We ran DFT (PBEsol) on Hg₃STe₂ (space group C2) and found that its bulk modulus B is 23 GPa.

When Pb₅SSe₂Te₂ (space group R3m) is calculated with DFT (PBEsol), the bulk modulus B is 51 GPa.

When WAl₅ (space group R32) (ε_[11̄00] = +2.4%, uniaxial) is calculated with PET-MAD-S 1.6 (machine-learned potential), the total energy per atom referenced to zero strain is 4.232 meV per atom and the uniaxial stress (tension positive) is 3.595 GPa.

We ran DFT (r2SCAN) on Mg6ZrS8 (space group Fm-3m) and found that its lowest q = 0 optical phonon frequency ν_opt (minus sign if imaginary) is 96.60 1/cm, its orientation-averaged phonon thermal conductivity at room temperature is 3.658 W m⁻¹ K⁻¹ and its mean κ_lat of the monoisotopic crystal at room temperature is 3.708 W m⁻¹ K⁻¹.

We ran DFT (PBEsol) on Au₂Na₅Ag (space group P4̄m2) (remark: doubtful: the cell and its end members may not have kept one structure) and found that its AuAg₃–AuNa₃ mixing energy (I4/mmm endmembers as reference) is 0.503 meV per atom.

We ran hybrid DFT (HSE06) on Cu₂NiSiO₄ (space group P2/m) (ε_[001] = +0.8%, uniaxial) and found that its largest atomic spin magnetic moment is 1.710 Bohr magnetons, its total energy per atom referenced to zero strain is 0.557 meV per atom and its uniaxial stress (tension positive) is 2.235 GPa.

When kotulskite (PdTe) (ε_[0001] = -2.25%, uniaxial) is calculated with hybrid DFT (HSE06), the calculated band-gap energy is 0.0 eV. In the lab, unstrained PdTe (P63/mmc) shows a band gap of 0 eV (a metal, no gap).

When Ca₂Cu₂PAs (space group P6̄m2) is calculated with MACE-MPA-0 (machine-learned potential), the C44 is 36.88 GPa, the Voigt-Reuss-Hill Poisson ratio ν_VRH is 0.248, the longitudinal sound velocity v_l (polycrystalline) is 5.289 km/s, the polycrystalline shear wave velocity is 3.062 km/s and the Debye characteristic temperature from elastic data is 376.0 K.

When LiBiOSe (space group P4/nmm) (-2.25% biaxial strain in (001), no Poisson relaxation) is calculated with M06, the calculated lowest direct band-gap energy E_dir is 3.428 eV.

We ran hybrid DFT (HSE06) on TaTiMoRh (space group P4mm) and found that its calculated band-gap energy is 0.0 eV.

When VWCr₂ (space group Fm3̄m) is calculated with DFT (PBEsol), the bulk modulus B is 273 GPa.

We ran DFT (PBEsol) on Ti₂Ag (space group I4/mmm) and found that its phonon contribution to the basal-plane electrical resistivity at room temperature is 29.13 micro-ohm cm, its phonon-limited electrical resistivity ρ_c at room temperature is 19.71 micro-ohm cm, its electron-phonon coupling constant λ is 0.355 and its 300 K electron mean free path is 6.239 nm.